First-principles data

rhombohedral LiTi(CN₂)₂ (space group R3̄m) / r2SCAN / cell volume per atom 11 A^3/atom
monoclinic samarium europium nickel carbide Sm₄EuNi₃C (space group C2/m) / r2SCAN / formation energy per atom -0.3 eV atom⁻¹
tetragonal LiZnCo₄Mo₂N₈ (space group P4̄2m), double counting: fixed, bands: r2scan, kelvin: 600 / r2SCAN+DMFT at 600 K with a fixed double counting / proportion of states on the magnetic ions at the poorer edge of the DMFT band gap, defined as 0 if the gap is absent or set by a broad band 0.00 %
monoclinic PmScSiO₅ (space group P2₁/c) / r2SCAN / crystal density 5.07 g/cc / ΔE vs. competing phases 25 meV per atom
Cd4AsPI2 (space group I-42m) / r2SCAN+rVV10 / incompressibility 38 GPa
monoclinic lutetium gallium oxide LuGa₃O₆ (space group P2₁/c) / r2SCAN+rVV10 / magnetic moment 0.0 μ_B/atom
tetragonal CuB₂O₄ (copper metaborate) (space group I4̄2d) / r2SCAN+U+rVV10 (remark: the magnetic order is undecided) / largest atom-resolved magnetic moment 0.73 μB / spontaneous magnetization 0.13 T / magnetic energy difference ΔE = E_other − E_FM (lowest-energy other order) -3 meV per magnetic atom
orthorhombic Sc₃SiS₂ (space group Immm) / r2SCAN / crystal density 3.36 g/cc / ΔE vs. competing phases 10 meV per atom / E_coh per atom 5.48 eV atom⁻¹ / Fermi-level density of states 0.29 per eV per atom
AlZr3N5 (space group C2/m) / r2SCAN+rVV10 / magnetic moment 0.0 μ_B/atom
monoclinic CaBi₂TeSe₃ (space group C2/m) / r2SCAN / cell volume per atom 32 A^3/atom
monoclinic WAsO₄ (space group P2₁) / r2SCAN+rVV10 / formation energy per atom -1.9 eV atom⁻¹
monoclinic intermetallic Y₂NiIr (space group P2₁/m), (1 0 1̄) face, without spin polarization / r2SCAN / work function φ 3.4 eV
ZnGa4As4S (space group R3m), (11-26) surface / r2SCAN (remark: may be polar) / surface energy per unit area 0.9 J m-2
MgB2N2 (space group R-3m) / r2SCAN / cell volume per atom 7 A^3/atom
tetragonal KNaMoO₂F₄ (space group P4/nmm), (1 1 1) face / r2SCAN+rVV10 / surface energy per unit area 0.2 J m-2
monoclinic GeSiN₂S (space group P2₁/c) / r2SCAN+rVV10 / formation energy per atom -0.7 eV atom⁻¹
monoclinic copper nickel oxide Cu₃NiO₆ (space group P2₁/c) / r2SCAN+U / largest atom-resolved magnetic moment 0.93 μB / spontaneous magnetization 0.00 T / magnetic energy difference ΔE = E_other − E_FM (lowest-energy other order) -14 meV per magnetic atom
tetragonal RuO₂ (ruthenium(IV) oxide) (space group P4₂/mnm), (1 0 0) face / PBEsol / surface energy per unit area 1.7 J m-2
CrB-type nickel monoboride, (1 3 0) face, without spin polarization / r2SCAN / work function φ 5.3 eV
monoclinic manganese cobalt phosphide Mn₂Co₁₂P₇ (space group P2₁/m) / r2SCAN / G 103 GPa / Young's modulus of elasticity 267 GPa
hexagonal copper iron rhodium oxide CuFeRh₂O₅ (space group P6₃/mmc) / r2SCAN+U+rVV10 (remark: the magnetic order is undecided) / magnetic moment 0.0 μ_B/atom
monoclinic cupric fluoride (space group P2₁/c) / r2SCAN+rVV10 / formation energy per atom -1.9 eV atom⁻¹; vs experiment: formation enthalpy = -539.8 kJ/mol, or -1.865 eV/atom (298.15 K, HCl solution calorimetry)
orthorhombic barium copper oxide BaCu₃O₄ (space group Cmmm), (0 0 1) face / r2SCAN (remark: may be polar) / surface energy per unit area 0.8 J m-2
triclinic Al₃V₃Si₂B₂O₁₆ (space group P1) / HSE06 / largest atom-resolved magnetic moment 1.46 μB / spontaneous magnetization 0.10 T / magnetic energy difference ΔE = E_other − E_FM (lowest-energy other order) -3 meV per magnetic atom
hexagonal rhodium titanium nitride RhTi₄N₃ (space group P6₃/mmc) / r2SCAN / cell volume per atom 11 A^3/atom
YTaF8 (space group P21/c) / r2SCAN+rVV10 / computed E_g 5.9 eV
Sm2MnCo3Si4 (space group P-4m2), (001) surface / r2SCAN / surface energy per unit area 1.7 J m-2
monoclinic copper vanadium oxide Cu₃VO₃ (space group C2/m) / r2SCAN+U / cell volume per atom 11 A^3/atom
tetragonal ordered FeGa₀.₅Al₀.₅ (space group I4/mmm) / r2SCAN / crystal density 6.83 g/cc / ΔE vs. competing phases 62 meV per atom / E_coh per atom 4.07 eV atom⁻¹ / Fermi-level density of states 0.23 per eV per atom
tetragonal silver zinc oxide AgZn₃O₄ (space group P4₂/mmc), double counting: following, bands: r2scan, kelvin: 600 / r2SCAN+DMFT at 600 K, paramagnetic / DMFT band gap in the paramagnetic phase 0.0 eV / largest long-lived local moment of the paramagnet along a single axis from dynamical mean-field theory 0.25 μB / maximum DMFT instantaneous local moment √⟨m_z²⟩ 0.66 μB
trigonal intermetallic WBi₃ (space group P3m1) / r2SCAN+rVV10 / crystal density 11.00 g/cc / ΔE vs. competing phases 50 meV per atom / E_coh per atom 3.96 eV atom⁻¹ / Fermi-level density of states 0.21 per eV per atom
cubic barium cobaltite / r2SCAN / cell volume per atom 12 A^3/atom; vs experiment: BaCoO3 (P-6m2): volume = 13.11 Å³/atom (diffraction)